Computed values

DFT (PBEsol) run on tetragonal MgK2F2Cl2 [I4/mmm] finished: average electron effective mass = 0.50 m0
PBE+U run on trigonal Zn7Ni2CdO10 [P3m1] finished: total magnetic moment per atom = 0.0 Bohr magnetons per atom
SCAN run on tetragonal ZrAl2PbO6 [P4/mmm], on the lattice of BaAl2ZrO6 finished: average electron effective mass = 0.72 m0
DFT (PBEsol) run on tetragonal SnZr2Pb3O9 [P4/mmm], at 3 GPa finished: theoretical band gap E_g = 2.4 eV
EAM (force field) run on hexagonal close-packed Ru, -1.5% biaxial strain in the (10-10) plane finished: average volume per atom = 13 Å³ per atom [measured: unstrained Ru (P63/mmc): volume 13.57 Å³/atom (diffraction)]
DFT (PBEsol) run on orthorhombic TiHf2Mg [Pmm2] finished: N(E) within ~0.4 eV of E_F = 1.155 states/eV per atom
RPBE run on GeS, sheet, +0.75% biaxial strain in its plane finished: theoretical smallest valence-to-conduction band gap at the same k-point = 2.142 eV
PET-OMat-S (machine-learned potential) run on monoclinic ordered Hf0.25Zr0.75C [C2/m] finished: average volume per atom = 13 Å³ per atom
r2SCANh run on monoclinic SnSrRb2Br6 [P21/c] finished: theoretical smallest valence-to-conduction band gap at the same k-point = 2.475 eV
MS2 run on tetragonal PbZrBa2O6 [I4/m] finished: average electron effective mass = 0.37 m0
LAK run on monoclinic CuCoFe2 [P2/m], +2.4% biaxial strain in the (001) plane finished: N(E) within ~0.2 eV of E_F = 0.638 states/eV per atom, mean Fermi velocity ⟨v_F⟩ = 3.799 10⁵ m/s, spin polarisation near the Fermi level = -62.52 %, maximum site-projected spin moment = 3.012 Bohr magnetons
PW91 run on GeSSe, sheet, +2% biaxial strain in its plane (remark: without LO-TO splitting) finished: highest phonon wavenumber at q = 0 (without LO–TO splitting) = 347 1/cm
PBE+U run on monoclinic V2CrCuO6 [C2] finished: total magnetic moment per atom = 0.5 Bohr magnetons per atom
DFT (r2SCAN) run on cubic Ru2NbTi [Fm-3m] (remark: doubtful) finished: N(E) within ~0.2 eV of E_F = 0.780 states/eV per atom
PBE+D3(BJ) run on monoclinic PtSnS2Se2 [Pm], -2.4% uniaxial strain along [010] finished: longest center-to-vertex distance in the S coordination polyhedron = 2.601 angstrom, mean lateral strain ε_lat = 1.024 %
DFT (PBEsol) run on AlTaO4 [Cmc21], at 6 GPa finished: density ρ = 6.607 g/cm^3, average nearest-neighbor distance = 1.829 angstrom, mean Al-site bond distance (CN = 7) = 2.186 angstrom [measured: AlTaO4 (alumotantite, Pbcn) at ambient pressure: density 7.47 g/cm³]
DFT (r2SCAN) run on EuSnN2 [P3m1] finished: mean Fermi velocity ⟨v_F⟩ = 1.489 10⁵ m/s, maximum site-projected spin moment = 6.271 Bohr magnetons
DFT (PBEsol) run on Mg3B2O6 [Pnnm], -1.5% biaxial strain in the (010) plane finished: hole effective mass m_h* harmonically averaged over directions = 3.422 m0, strain energy = 4.647 meV/atom, average in-plane stress (tensile positive) = -5.066 GPa
DFT (PBE) run on cubic BiFePb2O6 [Fm-3m], at 5 GPa (remark: not the ground state) finished: total magnetic moment per atom = 0.3 Bohr magnetons per atom
DFT (PBE) run on tetragonal FeCo [I41/amd] finished: total magnetic moment per atom = 2.1 Bohr magnetons per atom [measured: FeCo (CuZn type, Pm-3m): saturation moment per atom 2.35 μB (0 K, ordered state)]
DFT-LDA run on In10SbP3As6 [P1], +4.5% shear strain between [001] and [100] finished: theoretical band gap E_g = 0.0 eV
TPSS run on clinopyroxene MgGeO3, at 1.5 GPa finished: average electron effective mass = 0.34 m0
r2SCAN+D3(BJ) run on hexagonal ordered In0.5Ga0.5Se [P-6m2], +1.6% biaxial strain in the (0001) plane finished: strain perpendicular to the (0001) plane = -1.023 %
DFT (PBEsol) run on tetragonal ScYN2 [P4/mmm] finished: enthalpy of formation = -1.9 eV atom⁻¹